| crystal | symmetry | theory | volume [Å³/atom] | observed |
|---|---|---|---|---|
| rubidium orthovanadate | Pmn2₁, #31 | r²SCAN | 21 | - |
| Cs₃Cm₂Br₉ | P-3m1, #164 | r²SCAN+rVV10 | 38 | - |
| KSi₂O₂F₅ | C2, #5 | GGA-PBE | 17 | - |
| lanthanum nickel arsenide (LaNi₂As₂) | P4/nmm, #129 | r²SCAN | 17 | - |
| Cs3Rb2CuSb2 | R-3m | r²SCAN+rVV10 | 41 | - |
| VClF | Pmma, #51 | r²SCAN+U | 18 | - |
| Mn3W2Br12 | C2/m | r²SCAN+U+rVV10 | 30 | - |
| TlBa2O3Br | P-6m2 | r²SCAN | 24 | - |
| potassium trichloronickelate(II) | P6₃cm, #185 | r²SCAN+U+rVV10 | 23 | volume 23.80 Å³/atom (diffraction) |
| copper oxide (Cu₃O₄) | P2₁/c, #14 | GGA-PBE | 11 | - |
| cesium lithium nickel oxide (Cs₂Li₂NiO₄) | P-1, #2 | r²SCAN+rVV10 | 17 | - |
| LaMo2Si2C | P4/mmm | r²SCAN | 16 | - |
| PaPdPtZn intermetallic | P4/nmm, #129 | r²SCAN | 19 | - |
| Be₁₀B₃C₂ | I4/mmm, #139 | r²SCAN | 7 | - |
| V5B2Te | I4/mcm | r²SCAN | 12 | - |
| calcium lanthanum iron hydride (CaLaFeH₅) | Imm2, #44 | r²SCAN | 11 | - |
| TiOsP | P-62m | GGA-PBE | 14 | - |
| hexagonal tripotassium bismuthide | P6₃/mmc, #194 | r²SCAN | 45 | volume 45.17 Å³/atom (diffraction) |
| RaTcI6 | R-3m | r²SCAN+rVV10 | 40 | - |
| Tl2SnF6 | P-3m1 | r²SCAN | 17 | - |
| VWSe2Cl2 | P3m1 | r²SCAN+rVV10 | 21 | - |
| LiBi2OsO6 | R3 | r²SCAN | 13 | - |
| barium cobaltate | R-3m, #166 | r²SCAN | 13 | BaCoO3 (P-6m2): volume 13.11 Å³/atom (diffraction) |
| iron gallium selenide (FeGa₂Se₄) | P-42m, #111 | r²SCAN+rVV10 | 24 | - |
| diindium trisulfide | Pmmn, #59 | GGA-PBE | 30 | In2S3 (R-3c): volume 21.83 Å³/atom (diffraction) |
| vanadium molybdenum silicide (V₂MoSi) | P4₂/mmc, #131 | r²SCAN | 13 | - |
| sodium lithium magnesium silicide (NaLiMgSi) | F-43m, #216 | r²SCAN | 18 | - |
| strontium lanthanum nitride (Sr₂LaN₂) | P6₃/mmc, #194 | r²SCAN+rVV10 | 25 | - |
| ordered KSn₀.₅Ge₀.₅F₃ | R3, #146 | rev-vdW-DF2 | 22 | - |
| manganese cobalt boride (Mn₂Co₂B) | Ibam, #72 | r²SCAN | 11 | - |
| S₃O₄F₆ | C2, #5 | r²SCAN+D4 | 14 | - |
| thallium gold telluride (TlAuTe) | P2₁3, #198 | GGA-PBEsol | 29 | - |